compound; symmetry; case; theory; volume [A^3/atom]; measured
Cu2ZnSiS4; Pc; -1.5% biaxial strain in the (001) plane; PBEsol; 17.3; unstrained Cu2ZnSiS4 (Pmn21): volume = 18.26 Å³/atom (296 K, diffraction)
CIN; Pmmn; at 1.5 GPa; r²SCAN+D3(BJ); 23.0; -